DFT results

## Al$_2$V$_2$Zr in P4/mbm, same cell size and shape as ZrTi$_2$Al$_2$
HSE06 results
calculated band gap: 0.00 eV

## VZrC in Cmmm
r2SCAN results
formation energy: -0.61 eV per atom

## AuK$_3$I$_2$ in I4/mmm
LDA results
lowest optical phonon at the zone centre (negative if imaginary): 17.24 cm⁻¹
mean electronic relative permittivity: 3.482
long-wavelength refractive index (mean over directions): 1.866
birefringence (extraordinary less ordinary index): -0.008

## Zn2PS4 in I-42m
LDA results
remark: doubtful: it includes the strain energy of another functional's geometry
formation energy: -0.44 eV per atom

## Bi$_2$STeCl$_2$ in P3m1, +1% [0001] uniaxial strain
HSE06+D3 results
volume: 31.5 Å³ per atom

## CsFr$_3$At$_4$ in Im-3m
r2SCAN results
mean electron effective mass: 0.22 electron masses

## vanadium dioxide(R)
N12 results
lowest optical phonon at the zone centre (negative if imaginary): -280.7 cm⁻¹

## CoFeCrGe in F-43m
r2SCAN results
remark: doubtful: the cells may be in different spin or electronic states, so their differences needn't come from the stated change; without LO-TO splitting
highest zone-center phonon frequency: 292 cm⁻¹

## Mg2BeHgZn2S6 in C2
r2SCAN+D4 results
hole mass (harmonic mean over directions): 0.641 m_e

## Ni2In-type strontium fluoride
AFQMC results
cohesive energy: 5.212 eV/atom
experiment: SrF2 (fluorite, Fm-3m): cohesive energy 5.29 eV per atom

## Al$_5$P$_3$As$_2$ in I-4m2
PET-OMat-S (machine-learned potential) results
elastic constant C44: 55.43 GPa
Poisson's ratio (Hill average): 0.260
Vickers hardness (empirical estimate): 6.533 GPa
longitudinal speed of sound in a polycrystal: 6.822 km/s
transverse speed of sound in a polycrystal: 3.886 km/s
elastic Debye temperature: 459.7 K

## GaInPSb in R3m, same cell size and shape as InGaAsSb
LDA results
density of states within about 0.2 eV of the Fermi level: 0.145 states/eV per atom

## GaInAsP in P-4m2, -1.5% [001] uniaxial strain
r2SCAN results
energy relative to the unstrained cell: 1.244 meV/atom
uniaxial stress, positive in tension: -1.081 GPa

## Ca2Mg2Si3Ge3 in Pm
r2SCAN results
formation energy: -0.21 eV per atom

## aluminum tantalate (AlTaO$_4$) in F-43m
r2SCAN results
lowest optical phonon at the zone centre (negative if imaginary): 48.56 cm⁻¹

## AlPS$_2$TeSe in P1, SL with (m, n) = (1, 1)
LDA results
hole mass (harmonic mean over directions): 0.778 m_e

## CdHgSe$_2$ in Cm, same cell size and shape as HgCdS$_2$
HSE06 results
calculated smallest direct gap: 0.886 eV

## NiMn$_3$Fe$_2$ in C2/m, same cell size and shape as Fe$_2$Pd$_3$Ni
PBEsol results
remark: without LO-TO splitting
highest zone-center phonon frequency: 228 cm⁻¹

## Ga$_2$Pt$_2$SrBa in P-3m1
SCAN+rVV10 results
density of states within about 0.2 eV of the Fermi level: 0.552 states/eV per atom

## InNbSc in I4mm
HSE03 results
calculated band gap: 0.00 eV

## Al2WO6 in P-31m, -3.6% biaxial strain in the (0001) plane, other dimensions held
WC results
calculated smallest direct gap: 3.150 eV

## Rb5KSOTe in P4mm
evGW0@r2SCAN results
calculated smallest direct gap: 2.019 eV

## palladium monosilicide (PdSi) in P4/nmm
PBEsol results
bulk modulus: 175 GPa

## Zn$_3$Ti$_4$ in P6/mmm
SevenNet-0 (machine-learned potential) results
volume: 15.4 Å³ per atom

## scheelite-type calcium molybdate, (001) plane strained biaxially by -1%
HSE06 results
calculated band gap: 4.89 eV
experiment: unstrained CaMoO4 (tetragonal scheelite, I41/a): band gap 4.5 eV (single crystal, optical absorption)

## SnGeSi in C2/m, (100) plane strained biaxially by -0.8%
r2SCAN results
longest distance from Sn to its first shell of neighbours: 2.812 Å
strain normal to the (100) plane: 0.401 %

## InFe$_2$MoN in P4/mmm
PBEsol results
formation energy: -0.14 eV per atom

## Pb$_2$K$_2$S$_3$ in C2/m
HSE06 results
lowest optical phonon at the zone centre (negative if imaginary): -32.31 cm⁻¹

## PtTiSi in P6$_3$mc
LDA results
density of states within about 0.2 eV of the Fermi level: 0.334 states/eV per atom
shear modulus (Hill average): 75.59 GPa
Young's modulus (Hill average): 199.6 GPa
energy relative to the Pnma structure: 91.66 meV/atom
Poisson's ratio (Hill average): 0.320
longitudinal speed of sound in a polycrystal: 5.296 km/s

## Au$_3$CuAg$_4$As$_4$ in I-42m
PBEsol results
lowest optical phonon at the zone centre (negative if imaginary): 18.04 cm⁻¹

## Ba$_5$Se$_4$Te in Immm
PBEsol results
density: 5.150 g/cm³
mean distance to the nearest neighbour: 3.276 Å
lattice constant a: 4.678 Å
lattice constant b: 6.645 Å
lattice constant c: 23.45 Å
mean distance from the Ba site to its 6 nearest neighbours: 3.316 Å

## Al3GaN2P2 in Cmm2
N12 results
formation energy: -0.51 eV per atom